DFT results

* Zr3MoN4 (P-6m2): PBEsol ρ(300 K) 113 μΩ·cm
* hexagonal TiNbN₂ (#187): r2SCAN (remark: doubtful) ρ(300 K) 67 μΩ·cm
* Li (Im-3m), -3% biaxial strain in the (001) plane: PBEsol ρ(300 K) 11 μΩ·cm; vs expt.: unstrained Li (Im-3m): resistivity = 8.47 μΩ cm (273 K, printed as conductivity)
* H-phase Ti₂AlC: r2SCAN ρ(300 K) 11 μΩ·cm; vs expt.: resistivity = 36 μΩ cm (295 K)
* TaMo3 (P4/mmm), on the lattice of WMo3: r2SCAN ρ(300 K) 4 μΩ·cm
* trigonal TaNb₂CN₂ (#156): PBEsol ρ(300 K) 19 μΩ·cm
* hexagonal ordered WGe₀.₅Si₀.₅ (#187): PBEsol ρ(300 K) 14 μΩ·cm
* tetragonal TiTaC₂ (#141): PBEsol ρ(300 K) 15 μΩ·cm
* tetragonal ZrTaC₂ (#129), (2+2) SL: PBEsol ρ(300 K) 22 μΩ·cm
* rocksalt ZrC, at a pressure of 6 GPa: PBEsol ρ(300 K) 14 μΩ·cm; vs expt.: ZrC (Fm-3m) at ambient pressure: resistivity = 68 μΩ cm
* NbMo (Cmme): PBEsol ρ(300 K) 6 μΩ·cm
* AlB2-type ScB₂: r2SCAN ρ(300 K) 9 μΩ·cm; vs expt.: resistivity = 15 μΩ cm (295 K)